DFT results

Sm2TiAlO6 (P4/mmm)
functional: DFT-PBE
volume per atom: 11 Å^3/atom

GeSSe, sheet, -1.5% biaxial strain in its plane
functional: DFT-PBEsol
remark: doubtful: the k-mesh, or the interpolation on it, may be too coarse
elastic strain energy: 4.662 meV per atom
mean in-plane 2D stress (positive = tensile): -0.921 N/m

ScGa2AlO6 (R3)
functional: DFT-PBE
remark: doubtful: it includes the strain energy of another functional's geometry
heat of formation: -2.5 eV per atom

ZnSnO3 (Pnma)
functional: DFT-PBEsol
calculated minimum vertical band gap: 1.296 eV
measured: ZnSnO3 (R-3): optical gap 3.7 eV (at an unstated temperature, by optical absorption)